{"formula": "SrRuS2", "sg": "R-3m", "xc": "DFT (r2SCAN)", "average volume per atom [A^3/atom]": 18.9}
{"formula": "C3FeKN3", "sg": "Fm-3m, No. 225", "xc": "r2SCAN+rVV10", "average volume per atom [A^3/atom]": 15.1}
{"formula": "Cu3Ga", "sg": "Pmmn", "xc": "DFT (r2SCAN)", "average volume per atom [A^3/atom]": 12.1}
{"formula": "SrCa2Sb2", "sg": "Pnma", "xc": "DFT (r2SCAN)", "average volume per atom [A^3/atom]": 34.4}
{"formula": "1T-S2Ta", "sg": "P-3m1, No. 164", "xc": "rev-vdW-DF2", "average volume per atom [A^3/atom]": 19.1, "lab value": "S2Ta (Fmm2): volume = 35.06 Å³/atom (diffraction)"}
{"formula": "Ir2RhSn3Th3", "sg": "P3m1, No. 156", "xc": "DFT (r2SCAN)", "average volume per atom [A^3/atom]": 25.5}
{"formula": "BaH4O4Pb", "sg": "P2, No. 3", "xc": "r2SCAN+rVV10", "average volume per atom [A^3/atom]": 13.0}
{"formula": "CF6Rb2", "sg": "I-42m, No. 121", "xc": "DFT-PBE", "average volume per atom [A^3/atom]": 21.2}
{"formula": "C2CaO6Zn", "sg": "R-3, No. 148", "xc": "DFT (r2SCAN)", "average volume per atom [A^3/atom]": 10.7}
{"formula": "Pt2ScTi", "sg": "Fm-3m, No. 225", "xc": "r2SCAN+rVV10", "average volume per atom [A^3/atom]": 16.6}
{"formula": "AuMgSb", "sg": "P4/nmm, No. 129", "xc": "r2SCAN+rVV10", "average volume per atom [A^3/atom]": 22.2}
{"formula": "antiperovskite Sr3SnO", "sg": "Pm-3m", "xc": "DFT-PBE", "average volume per atom [A^3/atom]": 27.7}
{"formula": "Cs2PdAs2", "sg": "Cmcm", "xc": "r2SCAN+rVV10", "average volume per atom [A^3/atom]": 33.1}
{"formula": "ScMg3", "sg": "P4/nmm", "xc": "DFT (r2SCAN)", "average volume per atom [A^3/atom]": 23.0}
{"formula": "MoNaO4Rb", "sg": "I-4, No. 82", "xc": "DFT (r2SCAN)", "average volume per atom [A^3/atom]": 20.0}
{"formula": "AsSiTi", "sg": "P4/nmm, No. 129", "xc": "DFT (r2SCAN)", "average volume per atom [A^3/atom]": 15.7}
{"formula": "Ca2AsCl", "sg": "R-3m", "xc": "r2SCAN+rVV10", "average volume per atom [A^3/atom]": 26.1}
{"formula": "HgAl2Te4", "sg": "I-42m", "xc": "HSE06+D3", "average volume per atom [A^3/atom]": 30.2}
{"formula": "Ra3ScPo2S3", "sg": "P63/mcm", "xc": "r2SCAN+rVV10", "average volume per atom [A^3/atom]": 33.6}
{"formula": "PtSbSn", "sg": "P2/m, No. 10", "xc": "DFT (r2SCAN)", "average volume per atom [A^3/atom]": 23.7}
{"formula": "MgNi3SrZn", "sg": "P-6m2, No. 187", "xc": "DFT (r2SCAN)", "average volume per atom [A^3/atom]": 16.4}
{"formula": "O4Sr2Zr", "sg": "Cmce, No. 64", "xc": "r2SCAN+rVV10", "average volume per atom [A^3/atom]": 15.3}
{"formula": "Li2OsO5", "sg": "R32", "xc": "DFT (r2SCAN)", "average volume per atom [A^3/atom]": 14.1}
{"formula": "BiCl6Na", "sg": "R-3, No. 148", "xc": "vdW-DF3-opt2", "average volume per atom [A^3/atom]": 26.8}